Simulation summary

Compound, Space group, Case, Functional, Remark, Result, measured
TiSnS₃Se, P3m1, "In atom occupying a Ti lattice site (next to 3 S and 3 Se), 1 in 6", r2SCAN+D3(BJ), -, a-axis lattice constant 3.598 Å; lattice parameter c 23.98 Å; ⟨d⟩ from the doped site to its 6 NNs 2.693 Å; relative change in mean atomic volume 1.518 %, -
WGeSi, I4mm, -, SCAN, -, mean density of states in a window of roughly ±0.2 eV centred on E_F 0.089 states/eV per atom, -
MgTiO₃, C2/m, -, rigid-ion Morse (force field), -, "G_VRH 37.51 GPa; Young's modulus (Voigt–Reuss–Hill average) 103.2 GPa; VRH Poisson's ratio 0.376; longitudinal sound velocity v_l (polycrystalline) 7.340 km/s; speed of sound (shear waves, polycrystal) 3.275 km/s; Debye temperature from elastic constants 488.6 K", "MgTiO3 (R-3): Debye temperature 687 K (from elastic constants, from the density and sound velocities measured by Liebermann); MgTiO3 (ilmenite structure, R-3): longitudinal speed of sound 8.38 km/s (polycrystal), transverse speed of sound 4.49 km/s (polycrystal)"
As₂Se₃, C2/m, "atomically thin sheet, 3 layers", HSE06, -, electron affinity χ 4.33 eV, -
TlGaSeTe, P6̄m2, -, LDA, -, computed HOMO-LUMO gap 0.000 eV, -
AlPS4, I-4, "Ge substituting for P, 12.5% Ge", r2SCAN, -, a-axis lattice constant 5.565 Å; lattice parameter c 8.824 Å; ⟨d⟩ from the doped site to its 4 NNs 2.209 Å; relative change in mean atomic volume 0.408 %, -
Mg₂Zn₂STe₃, Cm, "(010) slab, 6.4 Å film", PBE, -, computed smallest direct gap 2.192 eV, -
LiNbO3-type MgSiO₃, -, -, MACE-MPA-0 (machine-learned potential), -, formation energy per atom -2.73 eV/atom, "MgSiO3 (enstatite, Pbca): formation enthalpy -1548.9 kJ/mol (298 K)"
RuVCN, P3m1, "W atom occupying a vanadium lattice site (next to 6 N), 1 in 8", rSCAN, doubtful: it includes the strain energy of another functional's geometry, energy of substitution 1.42 eV, -
Ba₃CdO₄, Pm3̄m, -, MACE-MPA-0 (machine-learned potential), -, volume per atom 20.1 Å3/atom, -
Cr₂Tl, I4/mmm, "neutral Tl on the Cr site, 27-atom cell, Tl-rich", PET-MAD-S 1.6 (machine-learned potential), -, formation energy 3.13 eV, -
MgCd₅Te₆, P3m1, "Zn atom occupying a Cd lattice site (site 4 of 5), 1 in 15", r2SCAN, -, energy of substitution 0.08 eV, -
NbSi, Fm3̄m, -, PBE, -, a-axis lattice constant 5.145 Å; crystallographic density D_x 5.901 g/cm^3; average distance from each atom to its closest neighbor 2.572 Å; Si–neighbour distance averaged over the 6 closest atoms 2.572 Å, -
Zr₂CS MAX phase, -, "P atom occupying a C lattice site, 1 in 8", PET-OMat-S (machine-learned potential), -, energy of substitution 0.25 eV, -
B₆P₅N, Cm, "Hg atom occupying a B lattice site (site 4 of 4), 1 in 24", PBEsol, "doubtful: the moment doesn't fit the electron count, so bands are partly filled on this k-mesh", total spin magnetic moment of the cell 0.856 μ_B; max. atomic spin moment m_s 0.100 μ_B, -
CoV₂Se₄, C2/m, "(010) slab, 6.7 Å film", LDA, -, mean density of states in a window of roughly ±0.2 eV centred on E_F 0.730 states/eV per atom, -